diamond-cubic Ge(110) surface (Fd-3m), 16.1 Å film with H-terminated surfaces by PBE+D3(BJ) -> EA 3.87 eV
C54 TiSi2 (Fddd) by PBE -> a 4.804 Å, length of lattice vector b 8.261 Å, unit-cell parameter c 8.564 Å [experiment: a = 4.8, b = 8.27, c = 8.55 Å (quoted from Rosenkranz and Frommeyer, on the paper's own axes)]
ordered GaP0.75As0.25 (Amm2), neutral phosphorus monovacancy (V_{P}) (site 2 of 2), 32-site supercell by r2SCAN (remark: doubtful: the moment doesn't fit the electron count, so bands are partly filled on this k-mesh) -> calculated largest energy gap near the Fermi level 0.255 eV, calculated E_gap (HOMO-LUMO) 0.000 eV [experiment: GaP0.75As0.25 (alloy, F-43m): band gap 2.12 eV (300 K, indirect, single-crystal epitaxial film, optical measurement)]
FeB-type TiSi(100) surface (Pnma), 9.8 Å thin film by PBE -> DOS near EF (about ±0.2 eV) 0.588 states/eV per atom
NiSi2P3 (Imm2), (010) surface, 11.1 Å film by PBEsol -> DOS near EF (about ±0.2 eV) 0.435 states/eV per atom
Au (Fm-3m), (110) surface, 17.2 Å film by EAM (force field) -> E_surf 0.67 J/m2 [experiment: Au (fcc, Fm-3m): mean surface energy 1.4 J/m²]
Na2Li2B2O5 (P1) by PBE -> E_f -2.18 eV/atom
Li4AgF5 (C2/m) by PBE0 -> calculated largest energy gap near the Fermi level 5.497 eV, calculated E_gap (HOMO-LUMO) 5.497 eV
CsCl-type CsI (Pm-3m), (110) surface, 16.5 Å film by revPBE+D3 -> VBM depth below vacuum 4.81 eV [experiment: CsI (Pm-3m): ionisation energy 6.4 eV (photoemission threshold)]
AlScGaN3 (aluminum scandium gallium nitride) (I4mm), (110) slab, 6.5 Å thin film by PBEsol -> VBM depth below vacuum 4.20 eV
ScCu2N2Cl (P-6m2), zirconium substitutional on scandium (Zr_{Sc}), 1 in every 4 substituted by r2SCAN -> substitution energy -0.61 eV
PtSnS (P213), As substituting for S, 1 in 8 by PBEsol -> substitution energy 0.90 eV
ordered Sn0.125Si0.875 (P3m1), aluminum substitutional on tin (Al_{Sn}), 1 in every 4 substituted by GFN1-xTB (tight binding) -> DOS near EF (about ±0.4 eV) 0.134 states/eV per atom
Al4P2AsSb (Cm), (010) surface, 6.1 Å film by PBEsol -> calculated bandgap 0.18 eV
Ti-Ta-Ru compound TiTaRu2 (P4/mmm), (110) slab, 4.4 Å thin film by PBEsol (remark: doubtful: it includes the strain energy of another functional's geometry) -> E_surf 2.45 J/m2
CdO (cadmium oxide) (P42/mnm), (001) slab, 3.6 Å thin film by PBEsol -> E_surf 0.85 J/m2 [experiment: CdO (Fm-3m): mean surface energy 0.5 J/m² (rough surface enthalpy from heat of dissolution of powder, heat of solution calorimetry)]
ordered ZnSe0.5Te0.5(11-20) surface (R3m), 4.1 Å thin film by PBEsol -> EA 3.17 eV
diamond cubic Si (Fd-3m), (001) surface, 21.7 Å film, hydrogen-capped by HSE06@PBE -> EA 3.71 eV
Hg2ZnTe3 (P1), Sb substituting for Te (site 5 of 6), 1 in 12 by PBEsol -> substitution energy 0.91 eV
MoSeTe (P63mc) by LDA -> volume 22.0 Å³/atom
ScZnInO4 (scandium zinc indium oxide) (R3m), (11-20) slab, 8.5 Å thin film by PBEsol -> E_surf 1.12 J/m2
A15 Nb3Sb by PBEsol -> bulk elastic modulus 187 GPa
2H-SiC by PBE -> calculated Eg (direct) 4.031 eV [experiment: SiC (3C, F-43m): smallest direct gap 6.0 eV (298 K)]
InGaPAs (R3m), neutral arsenic-on-indium antisite defect (As_{In}), 28-site supercell by r2SCAN -> calculated largest energy gap near the Fermi level 0.208 eV, calculated E_gap (HOMO-LUMO) 0.193 eV
AlSnN2H (P-6m2) by PBEsol -> a 3.214 Å, unit-cell parameter c 6.156 Å
Rb2NiTe2 (rubidium nickel telluride) (C2/m), bismuth substitutional on tellurium (Bi_{Te}), 1 in every 14 substituted by PBE -> total magnetization of the cell 1 Bohr magnetons, maximum spin magnetic moment on a single atom 0.263 Bohr magnetons
Sb2Te3 (R-3m), sheet, 3 layers by PBEsol+D3(BJ) -> VBM depth below vacuum 4.64 eV
Mo2S2SeTe (P3m1), neutral molybdenum monovacancy (V_{Mo}) (site 4 of 4), 36-atom supercell, referenced to the pure elements by optB86b-vdW (remark: doubtful: it includes the strain energy of another functional's geometry) -> formation energy 5.26 eV
PtPdGe2 (platinum palladium germanide) (Pmn21) by PBEsol -> calculated bandgap 0.00 eV
Ta-Al compound Ta3Al5 (P4/mmm) by PBEsol -> DOS near EF (about ±0.4 eV) 0.440 states/eV per atom
MgO (magnesium oxide) (Fm-3m), (001) slab, 6.3 Å thin film by r2SCAN -> ⟨dNN⟩ 2.088 Å, geometric slab thickness excluding atomic radii 4.244 Å, minimum interatomic distance 2.079 Å
InAlS3 (indium aluminum sulfide) (R-3), silicon substitutional on aluminum (Si_{Al}), 1 in every 6 substituted by PBEsol -> substitution energy 2.22 eV